DFT results

| compound | symmetry | system | theory | remark | result | experiment |
|---|---|---|---|---|---|---|
| NiZr2N2 | I4/mmm, No. 139 | - | r2SCAN meta-GGA | the magnetic order is undecided | total magnetic moment per atom 0.07 Bohr magnetons per atom | - |
| Cs3AgF4 | Pm-3m, No. 221 | - | r2SCAN meta-GGA | - | volume per atom 24.3 Å^3/atom | - |
| MgBe2P2 | P-3m1, No. 164 | - | r2SCAN meta-GGA | - | crystallographic density Dx 2.43 g/cc; cohesive energy Ec 3.79 eV/atom | - |
| 3R-ZrCl2 | - | - | r²SCAN+D3 | - | volume per atom 21.4 Å^3/atom | volume 21.33 Å³/atom (diffraction) |
| Ag3NbSe4 | P-43m | start: r²SCAN | G0W0 from r²SCAN | - | minimum over k of Ec(k) − Ev(k) in r2SCAN-based G0W0 2.85 eV; r2SCAN-based G0W0 direct–fundamental gap difference 0.38 eV | - |
| Ag3Cu2Au3S4 | R-3m, No. 166 | - | r2SCAN meta-GGA | the crystal is unstable | −ΔE_rxn for O2 uptake 3.42 eV per molecule | - |
| TlAuTe3 | C2/c, No. 15 | - | r²SCAN+rVV10 | - | total magnetic moment per atom 0.00 Bohr magnetons per atom | - |
| CdZnPN3 | Cc, No. 9 | - | HSEsol | - | total magnetic moment per atom 0.00 Bohr magnetons per atom | - |
| CeCoAl2 | Cmcm, No. 63 | - | r2SCAN meta-GGA | - | volume per atom 18.7 Å^3/atom | - |
| LuB6 | Pm-3m | - | r2SCAN meta-GGA | - | crystallographic density Dx 5.92 g/cc; decomposition energy (negative if stable) 100 meV per atom; cohesive energy Ec 6.26 eV/atom; density of states at the Fermi level 0.11 per eV per atom | density 5.701 g/cm³ (X-ray density) |
| TaCoB | P-62m, No. 189 | - | DFT (PBE) | - | G 152.2 GPa; Young's modulus E 386 GPa | - |
| Mn2CoGe2 | I4/mmm, No. 139 | - | r2SCAN meta-GGA | - | total magnetic moment per atom 0.00 Bohr magnetons per atom | - |
| Mg2TaN3 | Cmc2_1, No. 36 | - | HSE06 hybrid DFT | - | calculated band gap 4.22 eV | - |
| Li3MgNi4O8 | R-3m, No. 166 | - | r2SCAN meta-GGA | - | formation energy -1.66 eV/atom | - |
| NaCa3MnO5 | C2/m, No. 12 | - | r²SCAN+U | - | volume per atom 12.7 Å^3/atom | - |
| YNiAs | P6_3/mmc, No. 194 | - | r2SCAN meta-GGA | - | formation energy -1.17 eV/atom | - |
| HgSi2O4Cl2 | P2_1/m, No. 11 | - | r²SCAN+rVV10 | - | G 14 GPa; Young's modulus E 37 GPa | - |
| TlTaWO6 | Ima2, No. 46 | - | r2SCAN meta-GGA | - | total magnetic moment per atom 0.00 Bohr magnetons per atom | - |
| Sr2SiS4 | P2_1, No. 4 | - | r2SCAN meta-GGA | - | formation energy -1.82 eV/atom | - |
| β-Cr2N | - | non-spin-polarized | r2SCAN meta-GGA | - | bulk modulus K 310 GPa | Cr2N (P-31m): bulk modulus 275 GPa (powder, synchrotron X-ray diffraction in a diamond anvil cell) |
| Ca3Y5Ni4Si8 | Pm, No. 6 | - | r2SCAN meta-GGA | - | crystallographic density Dx 4.44 g/cc; cohesive energy Ec 4.91 eV/atom; density of states at the Fermi level 0.32 per eV per atom | - |
| K2P3 | Fddd, No. 70 | - | r²SCAN+rVV10 | - | calculated band gap 1.23 eV | - |
| Tl5S2Br | P3m1, No. 156 | - | r²SCAN+rVV10 | - | total magnetic moment per atom 0.00 Bohr magnetons per atom | - |
| Cu2S | P-3m1, No. 164 | - | r²SCAN+rVV10 | - | volume per atom 13.9 Å^3/atom | Cu2S (P43212): volume 15.02 Å³/atom (diffraction) |